DFT results

| formula | symmetry | system | method | remark | result | experiment |
|---|---|---|---|---|---|---|
| Zn2STe | R3m | neutral Zn vacancy (next to 3 S and 1 Te), 28-atom cell | r²SCAN | - | mean radial displacement of the defect's first coordination shell (positive outward) 0.055 Å; maximum change in position of a host atom 0.243 Å | - |
| CoCu | P-6m2 | (11-20) surface, 5.0 Å film | optB86b-vdW | - | N(E) within ~0.2 eV of E_F 1.218 states/eV per atom; spin polarization P close to the Fermi level -64.21 %; max. atomic spin moment m_s 1.841 μ_B | - |
| ordered Sn0.5Ge0.5Se (11-20) | R3m | 6.2 Å film | optB88-vdW | - | calculated smallest direct gap 0.983 eV | - |
| ordered Ta0.5Nb0.5WSe3S | Pm | - | GFN1-xTB (tight binding) | - | average volume per atom 18 Å3/atom | - |
| Hf2SnSiO8 | P-1 | - | PBE | - | average electron effective mass 0.54 m₀ | - |
| PbSnO2 | P21/m | sheet, 1 layer | rev-vdW-DF2 | - | cleavage energy E_cl 0.4 J/m2 | - |
| PdNi | R-3m | - | PBE | - | N(E) within ~0.2 eV of E_F 1.622 states/eV per atom; average Fermi velocity 2.781 10⁵ m/s; spin polarization P close to the Fermi level -77.61 %; max. atomic spin moment m_s 0.806 μ_B | - |
| LiGaSe2 | R3m | (11-20) surface, 8.1 Å film | r2SCAN+D3(BJ) | doubtful: it includes the strain energy of another functional's geometry | surface energy σ 0.4 J/m2 | - |
| ZnSiO3 | R32 | - | PW91 | - | orientationally averaged electronic relative permittivity ε_r,∞ 3.841 | - |
| PdPtGeSi | P21/m | point defect Bi(Ge), 1 in 8 | PBEsol | - | cell length a 5.649 Å; b-axis length 3.642 Å; lattice parameter c 6.156 Å; average nearest-neighbor distance at the 8-coordinate dopant site 2.835 Å; relative change in volume per atom 2.789 % | - |
| rhombohedral Bi2Se3 | R-3m | sheet, 2 layers | HSE06@PBE | - | calculated smallest direct gap 0.866 eV | Bi2Se3 (tetradymite-type layered, R-3m): optical gap 0.63 eV (few layers, film, 3 layers, optical absorption) |
| PbZrLi4O6 | C2 | - | r²SCAN | doubtful: it includes the strain energy of another functional's geometry | enthalpy of mixing ΔH_mix from the C2/c end members Li2ZrO3 and Li2PbO3 16.44 meV/atom | - |
| B4P3N | P-43m | - | PBEsol | - | average electron effective mass 0.44 m₀ | - |
| Ti2PtNiSi2 | P21/m | - | WC | - | N(E) within ~0.4 eV of E_F 0.509 states/eV per atom | - |
| AgCaAs (11-20) | P63/mmc | 8.8 Å film | PBEsol | - | surface energy σ 0.9 J/m2 | - |
| Na3Cl2Br | P-6m2 | - | PBE+D3(BJ) | - | average electron effective mass 0.39 m₀ | - |